Q: What does DFT (PBE) give for CoLiF$_4$ (P2$_1$/c, #14) (-1% uniaxial strain along [100]) (remark: not the ground state)?
A: The cell volume per atom is 11.3 Å3/atom.
Measurements on unstrained CoLiF4 (P21/c) find a volume of 10.65 Å³/atom (diffraction).